DFT results

compound	symmetry	system	theory	remark	result	lab value
2H-CuInO2	P6_3/mmc, No. 194	-	PET-OMat-S (machine-learned potential)	-	volume 14 Å3/atom	CuInO2 (R-3m): volume 13.60 Å³/atom (diffraction)
monoclinic Ge4 Ni1 Pd3	Pm, No. 6	(001) biaxial strain, ε = -1.2%	MACE-MPA-0 (machine-learned potential)	-	ΔE vs. the undeformed cell 2.135 meV atom⁻¹; average in-plane stress (tensile positive) -1.824 GPa	-
orthorhombic F5 In1 Ta1	Immm, No. 71	-	rev-vdW-DF2	doubtful	density of states within about 0.2 eV of the Fermi energy 0.553 states/eV per atom	-
GeSe	-	sheet, -1.5% biaxial strain in its plane	AM05	-	frequency of the lowest Γ-point optical mode (negative values denote imaginary frequencies) 78.11 cm⁻¹	-
Li2TaNbS6	R3	-	HSE06@PBE	-	calculated electronic band gap 1.9 eV	-
orthorhombic In3 Sn2	Fmmm, No. 69	(001) biaxial strain, ε = +1.6%	DFT-LDA	-	volume 26 Å3/atom	-
orthorhombic Cu1 Pd1 Sn8	C222, No. 21	-	DFT (PBEsol)	-	heat of formation -0.1 eV atom⁻¹	-
rhombohedral Mg1 O2 Pt1	R-3m, No. 166	-	DFT (PBE)	-	heat of formation -1.5 eV atom⁻¹	-
Zn2GeGa5	P3m1	-	PET-MAD-S 1.6 (machine-learned potential)	without LO-TO splitting	highest phonon wavenumber at q = 0 (without LO–TO splitting) 249 cm⁻¹	-
Na2GeO2	P212121	-	DFT (PBEsol)	-	density ρ 3.389 g/cc; average nearest-neighbour interatomic distance 2.033 Å; lattice constant a 4.982 Å; lattice parameter b 6.367 Å; c 9.303 Å; average distance from the Ge site to its 3 nearest neighbors 1.874 Å	-
Bi1 Sc5 Se2 Te7	-	2D sheet	DFT (r2SCAN)	-	average electron effective mass 0.60 mₑ	-
monoclinic Ge1 N4 Si2	P2_1/m, No. 11	-	DFT (r2SCAN)	-	direction-averaged hole mass m_h (harmonic mean) 1.125 mₑ	-
hexagonal Ga1 Ti2	P6_3/mmc, No. 194	5 GPa	DFT-LDA	-	density of states within about 0.2 eV of the Fermi energy 1.073 states/eV per atom	-
trigonal Se2 V1	P-3m1, No. 164	(0001) biaxial strain, ε = +2.25%	DFT-LDA	-	net spin moment 0.0 μB per atom	-
Hf4ZrN5	Immm	+1.5% biaxial strain in the (001) plane	DFT (r2SCAN)	-	lattice constant a 3.247 Å; lattice parameter b 4.595 Å; c 15.85 Å; density ρ 12.29 g/cc; average nearest-neighbour interatomic distance 2.254 Å; shortest Hf–neighbor distance in the first coordination shell 2.228 Å	-
wurtzite GaN	-	at the lattice parameters of AlN	HSE06@PBE	-	calculated E_g^dir 3.745 eV	unstrained GaN (P63mc): band gap 3.4 eV (bulk)
CoAuCu	P3m1	at 7.5 GPa	DFT (PBE)	-	net spin moment 0.0 μB per atom	-
trigonal Al1 As1 In2 N2	P3m1, No. 156	-	DFT (PBEsol)	without LO-TO splitting	highest phonon wavenumber at q = 0 (without LO–TO splitting) 596 cm⁻¹	-
PbTiCSn	P3m1	-	DFT (PBE)	-	density of states within about 0.2 eV of the Fermi energy 0.629 states/eV per atom	-
hexagonal Al1 Ga1 In2 O6	P-6m2, No. 187	(0001) biaxial strain, ε = -0.75%	DFT (PBE)	-	ΔE vs. the undeformed cell 1.255 meV atom⁻¹; average in-plane stress (tensile positive) -2.344 GPa	-
tetragonal Mo1 O6 W1	P4mm, No. 99	(001) biaxial strain, ε = +0.75%	DFT (r2SCAN)	-	volume 14 Å3/atom	-
monoclinic Al8 Ni2 Pt1 Ru1	C2, No. 5	under +3.38% shear between [010] and [100]	SCAN	-	density of states within about 0.4 eV of the Fermi energy 0.413 states/eV per atom	-
tetragonal Si1 V1 Zr1	P4/nmm, No. 129	under +4.5% shear between [001] and [100]	DFT (r2SCAN)	-	density of states within about 0.2 eV of the Fermi energy 0.454 states/eV per atom	-
monoclinic N4 Si2 Zr1	Pm, No. 6	-	AM05	-	calculated electronic band gap 2.1 eV	-
orthorhombic Na2 Nb1 O6 Ta1	Pmm2, No. 25	-	DFT (PBE)	-	heat of formation -2.6 eV atom⁻¹	-
zinc-blende GaP	F-43m, No. 216	under uniaxial strain of +2% in the [110] direction	PW91	-	direction-averaged hole mass m_h (harmonic mean) 0.212 mₑ	unstrained GaP (F-43m): hole mass 0.6 m_e (weighted average)
trigonal Mo1 Se6 Te2 W3	P3m1, No. 156	-	PBE+D3(BJ)	-	lattice constant a 3.333 Å; c 26.05 Å; density ρ 9.120 g/cc; average nearest-neighbour interatomic distance 2.569 Å; shortest W–neighbor distance in the first coordination shell 2.538 Å; maximum first-shell bond length around tungsten 2.710 Å	-
delafossite ScCuO2	R-3m, No. 166	1.5 GPa	DFT (PBEsol)	-	volume 12 Å3/atom	ScCuO2 (R-3m) at ambient pressure: volume 12.75 Å³/atom (diffraction)
tetragonal Al4 Pt1	I4/m, No. 87	-	EAM (force field)	-	volume 15 Å3/atom	-
ε-NbN	-	P63/mmc starting geometry	DFT (PBEsol)	-	density of states within about 0.2 eV of the Fermi energy 0.617 states/eV per atom; energy relative to the WC-type phase 193.8 meV atom⁻¹	-
tetragonal B1 N2 Sc1	P4/mmm, No. 123	6 GPa	DFT-LDA	-	density of states within about 0.2 eV of the Fermi energy 0.142 states/eV per atom	-
Ca3PbSe	Pm-3m	at 1 GPa	RPBE+D3	-	volume 33 Å3/atom	-